cubic ReSTe (space group F-43m, No. 216) by SCAN0 => theoretical band gap 1.25 eV
tetragonal PdMn (space group P4/mmm, No. 123) by r2SCAN meta-GGA => DOS near E_F (about ±0.4 eV) 0.323 states/eV per atom, Voigt–Reuss–Hill shear modulus 60.42 GPa, VRH-averaged elastic modulus E 158.2 GPa, highest spin magnetic moment among all atomic sites 4.137 μB, VRH Poisson's ratio 0.309, aggregate compressional wave velocity V_P 4.931 km s⁻¹; vs expt.: PdMn (CuAuI type, P4/mmm): ordered moment 4.4 μB (for Mn, 298 K, neutron diffraction)
Nb8Sn3AuC4 (space group Imm2) by HSE06 hybrid DFT => volume per atom 15.4 Å3/atom
hexagonal Zr6VSb2 (space group P-62m, No. 189) by r2SCAN meta-GGA => crystal density 7.107 g/cm³, average distance from each atom to its closest neighbor 2.859 Å, unit cell dimension a 7.765 Å, c lattice constant 3.767 Å, average distance from the V site to its 6 nearest neighbors 2.660 Å
rhombohedral LuAP (space group R3m, No. 160) by r2SCAN meta-GGA => E_form -3.47 eV/atom
rhombohedral ordered Cd0.6Hg0.4Se0.2Te0.8 (space group R3m, No. 160) by DFT (PBEsol) => E_form -0.30 eV/atom
monoclinic SnBi4S7 (space group Cm, No. 8), uniaxially strained by -3% along [100] by HSE06 hybrid DFT => theoretical E_g (direct) 0.899 eV, strain energy 3.032 meV per atom, uniaxial stress (tension positive) -1.004 GPa
tetragonal AgMnBi (space group P4/nmm, No. 129) by DFT-LDA => DOS near E_F (about ±0.4 eV) 0.603 states/eV per atom, highest spin magnetic moment among all atomic sites 3.350 μB
antifluorite lithium sulfide (space group Fm-3m, No. 225) by optB88-vdW => B_0 42 GPa; vs expt.: bulk modulus 41 GPa
orthorhombic AgCd2AlS4 (space group Aem2, No. 39) by SevenNet-0 (machine-learned potential) => E_form -0.67 eV/atom
tetragonal Hf5Cd4Al (space group P4/mmm, No. 123), biaxial ε_∥ = +1%, (001) plane by PET-MAD-S 1.6 (machine-learned potential) => volume per atom 20.3 Å3/atom
W4RuRhAl6 (space group P-3m1) by PET-OMat-S (machine-learned potential) => E_form -0.25 eV/atom
1T-HfSe2 (space group P-3m1), +3% uniaxial strain along [1-100] by HSE06+D3 => theoretical E_g (direct) 2.019 eV, directional harmonic mean hole mass ⟨1/m_h*⟩⁻¹ 0.266 m0, strain energy 7.325 meV per atom, uniaxial stress (tension positive) 3.268 GPa; vs expt.: unstrained HfSe2 (1T, P-3m1): smallest direct gap 2.02 eV (reflectivity)
rhombohedral ScAl2CNO (space group R-3m, No. 166) by vdW-DF-cx (remark: doubtful: it includes the strain energy of another functional's geometry) => E_form -1.79 eV/atom
trigonal HfSnSe4 (space group P-3m1, No. 164), biaxially strained by +2% in the (0001) plane, cell otherwise fixed by PBE0 => theoretical E_g (direct) 2.519 eV
monoclinic CoTi2Te4 (space group C2/m, No. 12) by r2SCAN meta-GGA => B_0 70 GPa
tetragonal TaW5Mo4 (space group P4/mmm, No. 123) by r2SCAN meta-GGA => E_form -0.04 eV/atom
monoclinic BaScAgSe3 (space group P2_1/m, No. 11), biaxial ε_∥ = +1.6%, (001) plane by r2SCAN meta-GGA => directional harmonic mean hole mass ⟨1/m_h*⟩⁻¹ 0.568 m0, strain energy 3.005 meV per atom, mean biaxial stress (tension positive) 1.212 GPa
tetragonal ordered In0.6Ga0.4P0.8As0.2 (space group I-4m2, No. 119) by PET-OMAD-S+D3(BJ) (machine-learned potential) (remark: without LO-TO splitting) => maximum zone-center phonon frequency (no LO-TO splitting) 354 1/cm
rhombohedral Mg2Ni3As (space group R-3m, No. 166) by PET-OMat-S (machine-learned potential) => wavenumber of the lowest-lying optical phonon at the Brillouin zone centre (negative if imaginary) 98.31 1/cm
monoclinic CsHP2MoO9 (space group P2_1/c, No. 14) by r2SCAN+rVV10 (remark: doubtful: it includes the strain energy of another functional's geometry) => E_form -2.28 eV/atom
tetragonal tantalum phosphide (space group I4_1md, No. 109), biaxial ε_∥ = +1.5%, (100) plane by DFT (PBEsol) => strain energy 6.773 meV per atom, mean biaxial stress (tension positive) 4.800 GPa
hexagonal Ni7Sn (space group P-6m2, No. 187) by PET-OMat-S (machine-learned potential) => volume per atom 11.9 Å3/atom
rhombohedral ordered Mg0.75Hg0.25S0.5Se0.5 (space group R3m, No. 160), with the lattice vectors of Cd3HgS2Se2 by GW (G₀W₀@r2SCAN) => theoretical E_g (direct) 2.104 eV